{"compound": "ZrSi3O8", "space_group": "#42", "method": "r2SCAN meta-GGA", "calculated smallest direct gap [eV]": 5.426}
{"compound": "MgCuZn", "space_group": "#74", "system": "+0.8% (001) biaxial strain", "method": "GGA-PBEsol", "lattice constant a [Å]": 5.034, "lattice constant b [Å]": 5.080, "lattice constant c [Å]": 6.981, "density [g/cm³]": 5.701, "mean distance to the nearest neighbour [Å]": 2.628, "shortest distance from Mg to its first shell of neighbours [Å]": 2.887}
{"compound": "In2Ga3Sb5", "space_group": "#44", "system": "uniaxially strained by -3.6% along [100], zero transverse strain", "method": "optB88-vdW", "calculated band gap [eV]": 0.00, "lab value": "unstrained Ga0.6In0.4Sb (alloy, F-43m): band gap = 0.4 eV (polycrystal, 300 K, electrical and optical)"}
{"compound": "karrooite (MgTi2O5)", "space_group": "#63", "system": "-1% (001) biaxial strain", "method": "rigid-ion Morse (force field)", "volume [Å³ per atom]": 11.5, "lab value": "unstrained MgTi2O5 (Cmcm): volume = 11.37 Å³/atom (diffraction)"}
{"compound": "ScCu2InO4", "space_group": "P-3m1", "method": "GW (G₀W₀@PBE)", "calculated smallest direct gap [eV]": 2.215}
{"compound": "LaHgAl3", "space_group": "#107", "method": "SevenNet-0 (machine-learned potential)", "lowest optical phonon at the zone centre (negative if imaginary) [cm⁻¹]": 46.77}
{"compound": "YAlGaN3", "space_group": "#156", "method": "GGA-PBE", "calculated smallest direct gap [eV]": 1.459}
{"compound": "Ba2PbHf3O9", "space_group": "#123", "system": "pressure: 5 GPa", "method": "r2SCAN meta-GGA", "mean electron mass [electron masses]": 0.87}
{"compound": "WC-type TaC", "method": "GGA-PBE", "density of states within about 0.2 eV of the Fermi level [states/eV per atom]": 0.808, "mean Fermi velocity [10⁵ m/s]": 3.742}
{"compound": "Sc2ZrO5", "space_group": "#36", "method": "MACE-MPA-0 (machine-learned potential)", "remark": "without LO-TO splitting", "top optical phonon [cm⁻¹]": 697}
{"compound": "Y2NAs", "space_group": "P3m1", "method": "PBE0@PBE", "calculated smallest direct gap [eV]": 2.700}
{"compound": "ZrO2", "space_group": "Pca21", "method": "DFT-LDA", "remark": "doubtful: it includes the strain energy of another functional's geometry", "energy of formation [eV per atom]": -3.82, "lab value": "ZrO2 (phase not stated): formation enthalpy = -1080 kJ/mol (298 K)"}
{"compound": "Pt4SiGe3", "space_group": "Pm", "system": "+3% biaxial strain in the (100) plane", "method": "LDA+SOC", "density of states within about 0.2 eV of the Fermi level [states/eV per atom]": 0.343}
{"compound": "Al7As4Sb3", "space_group": "#160", "system": "-0.5% (0001) biaxial strain", "method": "DFT-LDA", "remark": "doubtful", "mean electron mass [electron masses]": 0.35}
{"compound": "Zn3InAlO6", "space_group": "R3m", "method": "DFT-LDA", "hole mass (harmonic mean over directions) [m_e]": 0.721}
{"compound": "CdZnSe2", "space_group": "P-4m2", "method": "DFT-LDA", "volume [Å³ per atom]": 24.1}
{"compound": "HfVO4", "space_group": "P-4m2", "method": "vdW-DF-cx", "remark": "doubtful: it includes the strain energy of another functional's geometry", "energy of formation [eV per atom]": -2.97}
{"compound": "Ag3Au3GaSb", "space_group": "#160", "method": "GGA-PBE", "energy of formation [eV per atom]": 0.02}
{"compound": "ZrTiO4", "space_group": "#11", "method": "RPBE", "remark": "doubtful: it relaxed to a cell whose proportions differ from the given one's by over 8%", "energy of formation [eV per atom]": -3.08, "lab value": "ZrTiO4 (Pbcn): formation enthalpy = -2024.1 kJ/mol (298 K)"}
{"compound": "Na2Sn2O3", "space_group": "#166", "method": "HSE06@PBE", "calculated smallest direct gap [eV]": 2.170}
{"compound": "W3S5Se", "system": "2D sheet, +2.25% uniaxial strain along the shortest lattice vector, other dimensions fixed", "method": "GGA-PBEsol", "mean electron mass [electron masses]": 0.30}
{"compound": "SrPbTi2O6", "space_group": "#123", "method": "GGA-PBEsol", "remark": "doubtful", "mean electron mass [electron masses]": 0.62}
{"compound": "ScZnSi", "space_group": "#187", "system": "cell parameters taken from ScAuSi", "method": "PET-OMat-S (machine-learned potential)", "highest zone-centre vibration of the computed cell [cm⁻¹]": 301.4}
{"compound": "BiAlO3", "space_group": "I4/mcm", "method": "HSEsol", "calculated band gap [eV]": 2.55}